Simulation summary

compound & symmetry & case & theory & remark & result & experimental value \\
\hline
Sc$_{3}$InAl$_{4}$N$_{8}$ & R$\bar{3}$m, no. 166 & - & rev-vdW-DF2 & doubtful: it includes the strain energy of another functional's geometry & formation energy -1.43 eV atom⁻¹ & - \\
Mn$_{3}$Ir & P6$_{3}$/mmc, no. 194 & +1.5% axial strain in the [1$\bar{1}$00] direction & DFT (PBE) & - & lattice parameter a 5.219 Å; unit-cell parameter c 4.029 Å; mass density 12.61 g/cm^3; mean nearest-neighbor separation 2.460 Å; d$_{min}$(Mn–first shell) 2.418 Å; longest Mn–neighbour distance in the first coordination sphere 2.784 Å & unstrained Mn3Ir (L12 (AuCu3 type), Pm-3m): density = 11070 kg/m³ \\
Pt$_{4}$Ge$_{3}$Si$_{3}$ & P$\bar{6}$m2, no. 187 & - & DFT-LDA & doubtful: it includes the strain energy of another functional's geometry & formation energy -0.44 eV atom⁻¹ & - \\
Pb$_{2}$Ga$_{2}$Te$_{5}$ & P$\bar{3}$m1, no. 164 & - & PET-OMat-S (machine-learned potential) & doubtful: it includes the strain energy of another functional's geometry & formation energy -0.22 eV atom⁻¹ & - \\
Li$_{2}$IrFeO$_{4}$ & R$\bar{3}$m, no. 166 & - & MACE-MPA-0 (machine-learned potential) & - & C11 143.5 GPa; C12 83.11 GPa; C13 57.88 GPa; C33 148.2 GPa; C44 -8.09 GPa & - \\
delafossite InCuO2 & R-3m & - & DFT (PBE) & - & mass density 6.137 g/cm^3; mean nearest-neighbor separation 1.938 Å; lattice parameter a 3.360 Å; unit-cell parameter c 17.47 Å; avg. NN distance at the In site (6 neighbors) 2.213 Å & a = 3.292, c = 17.388 Å (diffraction) \\
BiVSe$_{4}$ & P2$_{1}$/m, no. 11 & starting from the P21 structure & DFT-LDA & - & m$_{h}$* (harmonic average over directions) 0.562 m₀; relative total energy (Cmcm phase taken as zero) -37.14 meV/atom & - \\
ZnHgSSe & P3m1 & at 1 GPa & DFT (PBE) & doubtful: the gap is so narrow that the bands may be inverted & conduction-band effective mass 0.03 m₀ & - \\
brookite TiO$_{2}$ & - & - & HSEsol & - & calculated lowest direct bandgap 3.807 eV & band gap = 3.2 eV (brookite, approximate) \\
GeSi3 & Cm & +1% uniaxial strain along [001] & MACE-MPA-0 (machine-learned potential) & - & total energy per atom referenced to zero strain 0.625 meV/atom; axial stress under uniaxial loading (tensile positive) 0.904 GPa & - \\
TiTaSi$_{2}$ & Pmm2, no. 25 & - & MACE-MPA-0 (machine-learned potential) & - & mean atomic volume 15.2 Å^3/atom & - \\
W$_{2}$SSe$_{3}$ & P$\bar{3}$m1, no. 164 & - & GFN1-xTB (tight binding) & - & C33 81.48 GPa; C44 15.78 GPa; polycrystalline Poisson's ratio ν (Hill average) 0.219 & - \\
Ti4ZnPbC2 & P-6m2 & - & DFT (PBEsol) & - & density of electronic states g(E) within roughly 0.2 eV on either side of the Fermi level 0.469 states/eV per atom & - \\
RbMnTe2 & I-4m2 & +1.5% biaxial strain in the (001) plane & DFT-LDA & doubtful & total energy per atom referenced to zero strain 0.658 meV/atom & - \\
WMoO6 & - & sheet, +2% biaxial strain in its plane & rVV10 & doubtful & conduction band minimum below the vacuum level 7.38 eV & - \\
AlGa$_{3}$O$_{6}$ & R3, no. 146 & (0001) in-plane biaxial strain of +1.5% & DFT (PBEsol) & - & calculated band-gap energy 2.69 eV & Al0.5Ga1.5O3 (alloy, monoclinic beta, C2/m): band gap = 5.15 eV (film, XPS energy loss onset) \\